Crystal, Space group, experiment, Method, Remark, net magnetization [μB per atom]
BiFeCl4, C2/m, -, r²SCAN, -, 0.00
Pd27Ir3Y10, I4/m, -, r²SCAN, -, 0.00
Nd2Cu(SO4)2(TeO3)2, P-1, -, r2SCAN+U, 4f moments left out, 0.00
Ca2BiBr, I41/amd, -, r²SCAN, -, 0.00
TcMo2Ge3Si3, Cmme, -, r²SCAN, -, 0.00
PrC12Br2, Cmme, -, r2SCAN+rVV10, 4f moments left out, 0.00
Ni3Sb5, Cmc2_1, -, r²SCAN, -, 0.00
Y2CdSe4, Cmc21, -, r2SCAN+rVV10, -, 0.00
Al2CdS4, R3m, -, r2SCAN+rVV10, -, 0.00
LiBO2, P21/c, -, r²SCAN, -, 0.00
Rh2CoSb, I4/mmm, "saturation moment per atom 0.65 μB (tetragonal D0_22 Heusler, single crystal, 2 K, magnetometry)", r²SCAN, -, 0.57
CuIr18O40, Pmm2, -, r²SCAN, the magnetic order is undecided, 0.03
Zr2InCS2, P-3m1, -, r²SCAN, -, 0.00
Ta7Ru3O20, Cmmm, -, r²SCAN, -, 0.00
TiPt3Ca4O12, R-3, -, r²SCAN, -, 0.00
HfTiO4, I41md, -, r²SCAN, -, 0.00
PtSbSe, P213, -, r²SCAN, -, 0.00
Re2W3Ta2Sc2, I4mm, -, r2SCAN+rVV10, the magnetic order is undecided, 0.09
SrZr4Al2C3, P-3m1, -, r²SCAN, -, 0.00
In2ONF, Ibca, -, r2SCAN+rVV10, -, 0.00
BeMg11Si12SbAs23, P1, -, r2SCANh, -, 0.00
La2BaO4, Cmcm, -, r²SCAN, -, 0.00
Ga4Nd3LaO12, Pm, -, r²SCAN, 4f moments left out, 0.00
Zr2TiN4, P2/m, -, r²SCAN, -, 0.00
K2TaMo5Te6, Pm, -, r²SCAN, -, 0.00
CoMnSb2, P-3m1, -, r²SCAN, -, 1.09
GdCuMg2(BF4)8, P-1, -, r2SCAN+rVV10, the magnetic order is undecided, 0.16
PtCo, Pmma, PtCo (P4/mmm): net moment 1.2 μB/atom, r²SCAN, -, 1.28
MoGaO3, C2/c, -, r2SCAN+U, -, 0.00
SrMg2Si2, I4/mmm, -, r²SCAN, -, 0.00
W2Zr3Si3C, P6_3/mcm, -, r²SCAN, -, 0.00
LaIr2Al9, I41/amd, -, r²SCAN, -, 0.00